Simulation summary

PBE gives In2GaP3 [C2221] a lowest optical-branch frequency at the BZ center (negative for an imaginary mode) of 64.84 cm-1.
r²SCAN predicts that Ni3Sn4 [C2/m] (biaxially strained by +1.6% in the (010) plane) has a density of states within about 0.2 eV of the Fermi energy of 0.371 states/eV per atom.
r2SCAN+rVV10 gives ordered CaSn0.5Ge0.5F4 [P4mm] (pressurized to 1 GPa) an average volume per atom of 13.4 Å^3/atom.
PBEsol predicts that AgCl [P63mc] has an average volume per atom of 26.0 Å^3/atom. As measured, AgCl (Fm-3m) has a volume of 21.33 Å³/atom (diffraction).
PBEsol gives FeSi-type OsSi [P213] (biaxially strained by +1% in the (111) plane) a cell length a of 4.765 Å, a ρ_calc of 13.40 g/cm^3, an average nearest-neighbor distance of 2.385 Å, a shortest Os–neighbor distance in the first coordination shell of 2.370 Å, a longest Os bond length in the first coordination shell of 2.434 Å and a strain perpendicular to the (111) plane of -0.568 %. Experiment gives unstrained OsSi (P213) a density of 13.704 g/cm³ (X-ray). Experiment gives unstrained OsSi (cubic FeSi type, P213) a = 4.729 Å (300 K).
PBE predicts that ZrWSi4 [F222] has a density of states within about 0.2 eV of the Fermi energy of 0.299 states/eV per atom.
GFN1-xTB (tight binding) predicts that WMo3Se8 [Pmm2] (-1.2% biaxial strain in the (010) plane) (remark: doubtful: it relaxed to a cell whose proportions differ from the given one's by over 8%) has a calculated Eg (direct) of 1.245 eV.
r²SCAN predicts that ordered Ge0.375Si0.625 [Cm] (+1.5% strain applied along the [100] axis) has a lowest optical-branch frequency at the BZ center (negative for an imaginary mode) of 88.01 cm-1.
PBE predicts that TiNbO4 [Cmmm] (-2.25% strain applied along the [100] axis) has a density of states within about 0.2 eV of the Fermi energy of 0.585 states/eV per atom.
PBEsol gives ordered Sn0.75Si0.25O2 [C2/m] a mean bond length between the Sn site and its 6 nearest neighbours of 2.063 Å.
Stillinger-Weber (force field) gives Cd2ZnSe3 [P3m1] (biaxially strained by +0.75% in the (11-20) plane) an average volume per atom of 26.2 Å^3/atom.
PET-OMat-S (machine-learned potential) gives YRe2SiC [Cmcm] (+1.5% strain applied along the [100] axis) an average volume per atom of 15.8 Å^3/atom.
PBE predicts that CrCTe [Pmn21] has a net magnetization of 0.73 μ_B/atom.
RPBE gives B4C3 [R-3m] a calculated Eg (direct) of 2.368 eV.
MACE-MPA-0 (machine-learned potential) predicts that K3RbSeS4 [R3m] has a ΔHf of -0.67 eV atom⁻¹.
LDA gives rutile VO2 (ε = +2% along [001], all other strain components zero) a net magnetization of 0.30 μ_B/atom.
LDA gives rhombohedral MoS2 (+2% strain applied along the [0001] axis) an average volume per atom of 17.1 Å^3/atom. In experiments on unstrained MoS2 (R3m), the volume is 17.68 Å³/atom (diffraction).
PBEsol predicts that HfZrN [Cmmm] (+1% strain applied along the [010] axis) has a calculated bandgap of 0.00 eV.
PBEsol predicts that ordered In0.8Ga0.2P0.6Sb0.4 [R3m] (biaxially strained by +0.75% in the (0001) plane) has a cell length a of 4.303 Å, a cell parameter along the c axis of 52.64 Å, a ρ_calc of 5.107 g/cm^3, an average nearest-neighbor distance of 2.581 Å, a shortest Sb–neighbor distance in the first coordination shell of 2.644 Å and a longest Sb bond length in the first coordination shell of 2.812 Å.
PET-OMAD-S (machine-learned potential) gives WO3 [Pm-3m] (biaxially strained by +1% in the (001) plane) a strain energy of 5.409 meV per atom and an average in-plane stress (σxx + σyy)/2 (tensile > 0) of 6.123 GPa.
GW (G0W0 from PBE) gives wurtzite BeS a calculated Eg (direct) of 6.593 eV.
SevenNet-0 (machine-learned potential) gives NbWV2O8 [Cmm2] (remark: doubtful: it relaxed to a cell whose proportions differ from the given one's by over 8%) a lowest optical-branch frequency at the BZ center (negative for an imaginary mode) of 111.9 cm-1.
PBE predicts that alpha-GaPO4 [P3121] has a cell length a of 5.010 Å, a cell parameter along the c axis of 11.26 Å, a ρ_calc of 3.353 g/cm^3 and an average nearest-neighbor distance of 1.596 Å. When GaPO4 (P3121) is measured, a = 4.901, c = 11.048 Å (α-quartz homeotype, single crystal, 298 K) and the density is 3.57 g/cm³ (α-quartz homeotype, single crystal, 298 K).
PBEsol predicts that an atomically thin sheet of MnNiSSe has an average nearest-neighbor distance of 2.199 Å, a separation of the outermost nuclei along the surface normal of 2.665 Å, a cell length a of 3.575 Å, a length of lattice vector b of 3.611 Å and a mean bond length between the Ni site and its 8 nearest neighbours of 2.390 Å.